Within PBEsol, tetragonal NaRbSe2Zn in I-4m2, tetragonal is found to have a hole effective mass m_h* harmonically averaged over directions of 1.012 m0, a Hill shear modulus of 12.26 GPa, a Hill-averaged Young's modulus of 31.46 GPa, an elastic stiffness c11 of 51.16 GPa and an elastic stiffness c12 of 17.17 GPa.

Within PBEsol, MnSb2 in I4/mcm is found to have an elastic stiffness c13 of 43.76 GPa, an elastic stiffness c33 of 141.8 GPa, an elastic stiffness c44 of 16.78 GPa, a frequency of the highest optical mode at Γ in the computed cell of 199.4 cm-1, a highest spin moment of any atom of 2.789 μB and a Voigt-Reuss-Hill Poisson ratio ν_VRH of 0.306. As measured, MnSb2 (Pnnm) has an ordered moment of 2.7 μB (for Mn, 4 K, powder neutron diffraction).

Within TASK, Mg2TiGeO6 in R3 is found to have an electron effective mass m* of 2.00 m0.

Within PBEsol, tetragonal Co3Fe2Mn in P4/mmm, tetragonal (+1.2% (110) biaxial strain) is found to have a density of states within about 0.2 eV of the Fermi energy of 0.499 states/eV per atom, a near-E_F spin polarization of 23.85 %, a highest spin moment of any atom of 3.049 μB, an energy relative to the unstrained structure of 3.982 meV/atom and an average in-plane normal stress (+ tensile, − compressive) of 4.827 GPa.

YLaAl2Si2 in P-3m1 was studied in PET-OMAD-S (machine-learned potential), where its Hill shear modulus equals 50.47 GPa, its Hill-averaged Young's modulus equals 124.8 GPa, its elastic stiffness c11 equals 155.4 GPa, its elastic stiffness c12 equals 70.13 GPa, its elastic stiffness c13 equals 39.88 GPa and its elastic stiffness c33 equals 116.2 GPa.

zinc-blende LaN was studied in MS2, where its volume equals 22 Å³ per atom. As measured, LaN (Fm-3m) has a volume of 18.50 Å³/atom (diffraction).

Within HSE06, Lu2Ga2P2SbAs in P2 (remark: without LO-TO splitting) is found to have a top zone-centre optical mode of 360 cm-1.

Within r2SCAN, monoclinic BBiCaO4 in C2/m, monoclinic is found to have an average distance between B and its 3 nearest neighbours of 1.377 Å.

Within PBEsol, rhombohedral AsOYZn in R-3m, rhombohedral is found to have an incompressibility of 99 GPa.

trigonal AlClS in P3m1, trigonal (under uniaxial strain of +1% in the [1-100] direction) was studied in HSE06+D3, where its lowest ω_opt(Γ) (< 0 if imaginary) equals 80.42 cm-1.

orthorhombic AsBaBiCaZn in Cmc2_1, orthorhombic was studied in PBEsol, where its frequency of the highest optical mode at Γ in the computed cell equals 214.5 cm-1.

Within HSE06, tetragonal AlGeTa4 in I422, tetragonal is found to have a calculated band-gap energy of 0.0 eV.